Benchmark for Ca2BN2H (Pnma)

Volume
- calculated, r2SCAN meta-GGA: 13.88 Å³/atom
- experiment: 14.04 Å³/atom (diffraction)

Density
- calculated, r2SCAN meta-GGA: 2.39 g/cm³
- experiment: 2.365 g/cm³ (orthorhombic, calculated from X-ray cell)